Calculated properties

compound; space group; system; experimental value; functional; remark; result
BaH2Cu3V2O10; C2/m, no. 12; -1% isotropic strain within the (010) plane; unstrained BaH2Cu3V2O10 (C2/m): volume 11.64 Å³/atom (diffraction); PET-MAD-S 1.6 (machine-learned potential); -; average volume per atom 11.6 A^3/atom
Zr2Sr3O7; I4/mmm, no. 139; -; -; PET-OMat-S (machine-learned potential); -; average volume per atom 15.3 A^3/atom
ordered SnSi2.5Ge2.5C; R3m, no. 160; [0001] axis strained uniaxially by +1%; -; PBE; -; average strain perpendicular to the loading direction -0.195 %
Mg4PCl5; P-62m; -; -; PBE; -; enthalpy of formation -1.48 eV per atom
C11b niobium disilicide; -; -; -; r²SCAN; -; lowest optical phonon frequency at Γ (imaginary shown as negative) 257.2 cm⁻¹
Ga4Fe6Li; R-3m, no. 166; -; -; WC; -; "DOS near E_F (about ±0.4 eV) 0.572 states/eV per atom; spin polarisation in the vicinity of the Fermi level -36.39 %; maximum atom-resolved spin moment 2.027 μ_B"
BiPtRhAg; F-43m, no. 216; -; -; RPBE; -; "DOS near E_F (about ±0.2 eV) 0.777 states/eV per atom; average electron speed at the Fermi level 3.657 10⁵ m/s"
vacancy-ordered double perovskite WRb2Cl6; Fm-3m, no. 225; -1% isotropic strain within the (111) plane; -; r²SCAN; -; DOS near E_F (about ±0.2 eV) 1.161 states/eV per atom
MoNbO5; Amm2, no. 38; -; -; PBE; -; average volume per atom 13.8 A^3/atom
β-tin nitride; P6_3/m, no. 176; -2% isotropic strain within the (0001) plane; -; r²SCAN; -; average in-plane stress (tensile positive) -4.673 GPa
NiCo2Ir; P4/mmm, no. 123; pressurized to 8 GPa; -; PBE; -; average volume per atom 11.6 A^3/atom
TiSnN2; R-3m, no. 166; pressurized to 5 GPa; -; LDA; -; calculated bandgap 0.00 eV
InMn2B2; Cmmm, no. 65; under +3.6% shear between [001] and [100]; -; PBEsol; -; "DOS near E_F (about ±0.2 eV) 0.725 states/eV per atom; strain energy 5.263 meV per atom; shear stress σ_s 4.623 GPa"
ordered Mg0.5Cd0.5Al0.5Ga1.5O4; R3m, no. 160; -; -; PBEsol; -; enthalpy of formation -2.18 eV per atom
ReMoS4; P-6m2, no. 187; -; -; LDA; -; DOS near E_F (about ±0.2 eV) 0.566 states/eV per atom
YLuO3; R3c; -; -; PBE; doubtful: it includes the strain energy of another functional's geometry; enthalpy of formation -3.61 eV per atom
Ge3Hf3N8; R3, no. 146; -; -; vdW-DF2; -; calculated lowest direct band-gap energy E_dir 1.354 eV
strontium titanate; P4mm, no. 99; -; "SrTiO3 (Pm-3m): electronic permittivity 6.2 (from n squared), refractive index 2.409 (single crystal, at 589 nm); SrTiO3 (phase not stated): size of the birefringence 0.0024 (single crystal, fully 18O-substituted, approximate low-temperature maximum, under 1.40 kV/cm along [110], rotating analyzer)"; PBE; -; "average electronic part of the relative permittivity 6.184; isotropically averaged refractive index n(λ → ∞) 2.487; n_e − n_o -0.001"
CaTiO3; P4mm; -; CaTiO3 (Pnma): volume 11.18 Å³/atom (diffraction); PET-MAD-S 1.6 (machine-learned potential); doubtful: it relaxed to a cell whose proportions differ from the given one's by over 8%; average volume per atom 11.7 A^3/atom
AgCu2In; F-43m; -; -; revPBE; -; calculated bandgap 0.00 eV
Sc3LuO6; R3, no. 146; -; -; PBE; -; enthalpy of formation -3.54 eV per atom
Ba2LaTaO6; C2/m; -2% biaxial strain in the (001) plane; -; PET-OMAD-S (machine-learned potential); -; average volume per atom 15.8 A^3/atom
PbMg2GeO4; Cm, no. 8; -; -; HSE06@PBE; -; calculated lowest direct band-gap energy E_dir 2.621 eV
MgCdZnO3; Imm2; -3% uniaxial strain along [100]; -; PBE; without LO-TO splitting; ω_max(Γ) 548 cm⁻¹